Computed values

With r²SCAN, we obtain for orthorhombic B4 Nb1 Y1 [Immm] a mass per unit volume of 5.97 g/cc, an energy above the convex hull of competing phases of 67 meV per atom, a cohesive energy Ec of 6.61 eV atom⁻¹ and a total DOS at the Fermi energy of 0.14 per eV per atom.

With r²SCAN+rVV10, we obtain for monoclinic Bi3 Br2 I1 S1 [C2/m] a mass per unit volume of 6.54 g/cc and a cohesive energy Ec of 2.66 eV atom⁻¹.

With r²SCAN, we obtain for LaIrAs [I41md] an enthalpy of formation of -1.18 eV atom⁻¹.

Calculations on PbAs2Te4 [R-3m] with r²SCAN+rVV10 yield an enthalpy of formation of -0.10 eV atom⁻¹.

With r²SCAN, we obtain for RuBe3 [I4/mmm] a mass per unit volume of 5.63 g/cc, an energy above the convex hull of competing phases of 64 meV per atom, a cohesive energy Ec of 4.76 eV atom⁻¹ and a total DOS at the Fermi energy of 0.22 per eV per atom.

Calculations on RaIrSb [P213] with PBEsol yield an enthalpy of formation of -0.53 eV atom⁻¹.

Calculations on orthorhombic Na1 O2 Sc1 [Fddd] (gap: G0W0) with the Bethe-Salpeter equation (on r²SCAN's bands, from G0W0's gap) yield a calculated optical gap (first bright exciton, based on the G₀W₀ band gap) of 6.00 eV.

Calculations on monoclinic Se3 Ta1 [P21/m] with r²SCAN+rVV10 yield an enthalpy of formation of -0.76 eV atom⁻¹.

With r²SCAN, we obtain for Sr6Ni2ZnGe [Pmm2] a maximum magnetic moment on an individual atom of 0.04 Bohr magnetons, a magnetization of 0.01 T and an absolute value of the spin polarization at EF of 1 %.

With r²SCAN, we obtain for Ni4BeB4 [Immm] a cell volume per atom of 8.0 A^3/atom.

Calculations on tetragonal As2 K4 O1 Sr2 [I4/mmm] with HSE06 yield a calculated direct gap Eg^dir of 1.96 eV.

With vdW-DF3-opt2, we obtain for trigonal Sb1 Te2 [P-3m1] a mass per unit volume of 6.52 g/cc, an energy above the convex hull of competing phases of 54 meV per atom and a total DOS at the Fermi energy of 0.61 per eV per atom.

With r²SCAN, we obtain for trigonal Ga9 Ni8 [P-3m1] an enthalpy of formation of -0.37 eV atom⁻¹.

With r²SCAN, we obtain for KTa(BO3)2 [R-3] a mass per unit volume of 4.47 g/cc, an energy above the convex hull of competing phases of 10 meV per atom and a cohesive energy Ec of 6.59 eV atom⁻¹.

With AMSET (r²SCAN's bands fitted to HSE06's, with spin-orbit coupling), we obtain for trigonal Bi2 S3 [P-3m1] (temperature: 300, bands: hse06, carriers: electrons, doping: 19) an electron mobility at room temperature (AMSET) of 86 cm²/(V s), an AMSET electron mobility along the second-best axis at room temperature of 126 cm²/(V s), a POP share of the total electron scattering rate at room temperature (pure crystal) of 95 %, an electron POP scattering rate at room temperature (undoped crystal) of 64.2 per ps, an electrical conductivity at an electron concentration of 10¹⁹ cm⁻³ and 300 K (AMSET) of 194 S/cm and an AMSET thermopower at n = 10¹⁹ cm⁻³ and T = 300 K of -198 μV K⁻¹. Experiment gives Bi2 S3 (orthorhombic, Pnma) an electron mobility of 200 cm²/(V s).

With r²SCAN, we obtain for monoclinic Al1 Li1 S4 [P21/c] an enthalpy of formation of -0.87 eV atom⁻¹.

With r²SCAN+D4, we obtain for triclinic Li2(NH3)CN2 [P1] a mass per unit volume of 1.23 g/cc.

Calculations on monoclinic Ga2 O3 [P21] with r²SCAN yield a cell volume per atom of 10.3 A^3/atom. In experiments on Ga2 O3 (C2/m), the volume is 10.44 Å³/atom (273 K, diffraction).

With HSE06, we obtain for monoclinic AgO a magnetization M of 0.00 μB/atom.

Calculations on orthorhombic B3 C2 Y2 [Cmmm] with r²SCAN with the coupling to phonons yield a linear specific heat coefficient at the r2SCAN level of 7.61 mJ/(mol K²).

With r²SCAN+rVV10, we obtain for triclinic B2 O13 Si5 [P1] (remark: without LO-TO splitting) a maximum zone-center phonon frequency (no LO-TO splitting) of 1421 cm⁻¹.

Calculations on orthorhombic Ca1 O6 Sr1 Ti2 [Pmc21] with HSE06 yield a calculated direct gap Eg^dir of 3.90 eV.

Calculations on tetragonal Mo2 Ta2 Ti3 Zn1 [P4/mmm] with r²SCAN yield an enthalpy of formation of -0.14 eV atom⁻¹.

Calculations on orthorhombic Ag1 Ba1 Cu3 S3 [Cmcm] with HSE06 yield a calculated band-gap energy of 1.50 eV.